Task: estimate the r²SCAN+U result for Ca2Cu3Mn3Tc8O24 (space group Pmmm) (remark: the magnetic order is undecided).
Answer: magnetic moment per atom 0.10 μ_B/atom

Q: What does HSE give for ordered SnSe0.25S0.75 (space group R3)?
A: The computed direct gap Eg^dir is 1.34 eV.
Experimentally, SnSe0.25S0.75 (alloy, orthorhombic, Pnma) has a smallest direct gap of 1.2 eV (film, UV-Vis transmission).

Task: estimate the r²SCAN+U result for LiCaCu3Ru3O12 (space group R-3).
Answer: maximum atomic magnetic moment μ_max 1.31 μB and magnetization 0.34 T

Q: What does r²SCAN give for TaMn2AlC2 (space group P63/mmc)?
A: The maximum atomic magnetic moment μ_max is 1.99 μB, the magnetization is 0.00 T, the magnitude of the spin polarisation P at the Fermi energy is 0.00 % and the energy change from FM to the most stable non-FM ordering is -49 meV per magnetic atom.

Q: What does r²SCAN+rVV10 give for Ge2VS7 (space group C2/m)?
A: The ρ is 3.27 g/cm³ and the cohesive energy per atom is 3.96 eV atom⁻¹.

Task: estimate the r²SCAN+rVV10 result for Co3In3P4 (space group Cmc21) (remark: the magnetic order is undecided).
Answer: magnetic moment per atom 0.05 μ_B/atom

Task: estimate the r²SCAN+rVV10 result for Pd3Bi (space group Pm-3m).
Answer: magnetic moment per atom 0.00 μ_B/atom

Q: What does r²SCAN+rVV10 give for GeAs2S5 (space group Pnna)?
A: The computed band-gap energy is 2.14 eV.

Q: What does r²SCAN+rVV10 give for AuGeP (space group P213)?
A: The ΔHf is -0.03 eV atom⁻¹.

Task: estimate the DD-r²SCANH with spin-orbit coupling result for Rb12GaGe4NbS18 (space group Cm).
Answer: computed band-gap energy 2.57 eV

Task: estimate the r²SCAN+U+rVV10 result for vanadium pentoxide (space group C2/m).
Answer: elastic shear modulus 30 GPa and E 78 GPa

Task: estimate the PBEsol+U+V result for BaFe2O4 (space group Cmc21) (element: Fe).
Answer: average linear-response Hubbard U 6.26 eV, mean extended Hubbard parameter V for metal–ligand pairs (linear response) 1.48 eV and PBEsol+U+V d-orbital weight at the VBM 13 %

Task: estimate the r²SCAN result for Ir3InB2 (space group P-62m).
Answer: elastic shear modulus 96 GPa and E 257 GPa

Q: What does r²SCAN give for Mn2Ir (021) (space group Cmcm)?
A: The electron work function is 3.74 eV.

Q: What does r²SCAN give for Cu3GeO5 (space group Pmma)?
A: The maximum atomic magnetic moment μ_max is 0.62 μB, the magnetization is 0.00 T and the energy change from FM to the most stable non-FM ordering is -32 meV per magnetic atom.

Q: What does r²SCAN give for Mg2CrAu (space group P21/m)?
A: The ρ is 7.00 g/cm³, the energy relative to competing phases is 57 meV/atom, the cohesive energy per atom is 2.91 eV atom⁻¹ and the total DOS at the Fermi energy is 0.34 per eV per atom.